Calculated properties

| formula | space group | system | functional | remark | volume [Å³ per atom] | lab value |
|---|---|---|---|---|---|---|
| hexagonal VSeTe | P-6m2 | ordering with P-6m2 symmetry, 30% of pairs unlike | LDA | - | 21 | - |
| Na2Ni2CS | P4mm | +2% biaxial strain in the (001) plane | PET-MAD-S 1.6 (machine-learned potential) | doubtful: it relaxed to a cell whose proportions differ from the given one's by over 8% | 18 | - |
| tetragonal GeSb2Se4 | I-4m2 | under 1 GPa pressure | PBE | - | 26 | - |
| monoclinic W3SnS6Se2 | Pm | +2% equibiaxial strain in (001) | PBE+D3(BJ) | - | 20 | - |
| Fe2CoNiB2 | Cm | - | SevenNet-0 (machine-learned potential) | - | 9 | - |
| tetragonal ordered AlP0.5As0.5 | P-4m2 | - | r²SCAN | - | 22 | - |
| trigonal Se | P3_121 | -3% equibiaxial strain in (0001) | PBE+D3(BJ) | - | 23 | unstrained Se (P3121): volume 27.26 Å³/atom (diffraction) |
| cubic Sb | Fm-3m | - | LDA | - | 26 | volume 24.49 Å³/atom (diffraction) |
| wurtzite ZnTe | - | -1% [0001] uniaxial strain | r²SCAN | - | 28 | unstrained ZnTe (P63mc): volume 27.59 Å³/atom (diffraction) |
| rock salt GeSe | Fm-3m | - | RPBE | - | 23 | GeSe (Pnma): volume 22.57 Å³/atom (diffraction) |
| hexagonal ordered W0.5Mo0.5Co3 | P-6m2 | -0.8% equibiaxial strain in (11-20) | PBE | - | 11 | - |
| CoIn3Cu2 | P4mm | at 1.5 GPa | PBE | - | 18 | - |
| BiSbS3 | Immm | - | PBE | - | 26 | - |
| monoclinic Na2Cu2TeO6 | C2/m | +1.5% [001] uniaxial strain | MACE-MPA-0 (machine-learned potential) | - | 13 | unstrained Na2Cu2TeO6 (C2/m): volume 12.23 Å³/atom (200 K, diffraction) |
| orthorhombic Fe2CuNi5 | Pmmm | +1% equibiaxial strain in (001) | EAM (force field) | - | 11 | - |
| rhombohedral CrRuO3 | R3c | - | vdW-DF-cx | not the ground state | 10 | - |
| hexagonal MnV | P-6m2 | - | rVV10 | - | 13 | MnV (Pm-3m): volume 12.19 Å³/atom (diffraction) |
| delta-NbN | - | - | PBEsol | - | 11 | volume 10.50 Å³/atom (diffraction) |
| hexagonal Ta4NbVN6 | P-6 | under 5 GPa pressure | PET-OMAD-S (machine-learned potential) | - | 11 | - |
| chalcopyrite MgSiP2 | I-42d | +1.6% [001] uniaxial strain | PBEsol | - | 21 | unstrained MgSiP2 (I-42d): volume 20.65 Å³/atom (diffraction) |
| rhombohedral ordered InP0.4As0.6 | R3m | - | LDA | - | 26 | - |
| monoclinic Ga5AlAs6 | Cm | - | PET-OMat-S (machine-learned potential) | - | 24 | - |
| cubic CaVO3 | Pm-3m | - | PBE | - | 11 | - |
| monoclinic ZrO2 | P2_1/c | +0.75% equibiaxial strain in (001) | PBE | - | 12 | unstrained ZrO2 (P21/c): volume 11.88 Å³/atom (diffraction) |
| orthorhombic W2GeSiO8 | Cmm2 | - | PBE | - | 10 | - |
| orthorhombic ZnSiO3 | Ibam | +1% equibiaxial strain in (100) | PBEsol | - | 14 | unstrained ZnSiO3 (C2/c): volume 11.05 Å³/atom (diffraction) |
| monoclinic Mg2Cd3STe4 | Cm | -0.8% [010] uniaxial strain | PBE | - | 33 | - |
| monoclinic Ga3Al3NAs5 | Pm | -2.4% [001] uniaxial strain | PET-MAD-S 1.6 (machine-learned potential) | - | 20 | - |
| orthorhombic Mg3Se2S | Cmc2_1 | +1.5% equibiaxial strain in (010) | PBEsol | - | 25 | - |
| hexagonal Ti3VO8 | P6_3mc | - | PBEsol | - | 11 | - |
| orthorhombic NbW2MoSe8 | Pmm2 | - | r2SCAN+rVV10 | - | 21 | - |
| rhombohedral KLiTa2O6 | R3 | - | SevenNet-l3i5+D3(BJ) (machine-learned potential) | - | 12 | - |